tetragonal EuZnIn2Sn (I4mm) | r2SCAN+rVV10 | atomic volume: 25.3 A^3/atom
MoPt5 (Cmmm) | DFT-r2SCAN | atomic volume: 15.3 A^3/atom
Ni9GaB8 (Cmcm), interstitial Cu | DFT-r2SCAN | ΔM_tot of the cell on adding one Cu atom: 0.00 μ_B
Mn3Ge (Cmcm) | DFT-r2SCAN (remark: the magnetic order is undecided) | net spin moment: 0.00 Bohr magnetons per atom [lab value: Mn3Ge (D0_22, I4/mmm): saturation moment per atom 0.23 μB (298 K, composition Mn3.4Ge)]
cubic Ti7MoN8 (Fm-3m) | r2SCAN+rVV10 | D_calc: 5.94 g/cc | E_hull (compound itself excluded from the hull): 28 meV atom⁻¹ | atomisation energy per atom: 6.74 eV per atom | DOS at EF: 0.40 per eV per atom
monoclinic RuAl15Bi8As8 (C2) | r2SCAN+rVV10 | modulus of rigidity (G): 31 GPa | elastic modulus (E): 79 GPa
monoclinic Sr7CaRh8Te8O48 (C2) | DFT-r2SCAN | bulk modulus: 104 GPa
orthorhombic Nb4AlC2(130) (Cmcm) | RPBE | DFT (RPBE) adsorption energy for H*: -1.15 eV
AlAsO3 (R-3) | derived from a search for surface states (r2SCAN) | surface-to-bulk band gap ratio (semilocal DFT): 100 %
Li5Ni2CoMn2O10 (P1) | r2SCAN+U+rVV10 | ΔEf: -1.88 eV per atom
SrAg2GeS4 (I-42m) | DD-r2SCANH with spin-orbit coupling | computed band gap Eg: 1.78 eV [lab value: band gap 1.73 eV (tetragonal Ag2BaGeS4 type, powder, diffuse reflectance)]
monoclinic PdIn32As7P24 (Cm) | r2SCAN+rVV10 | net spin moment: 0.00 Bohr magnetons per atom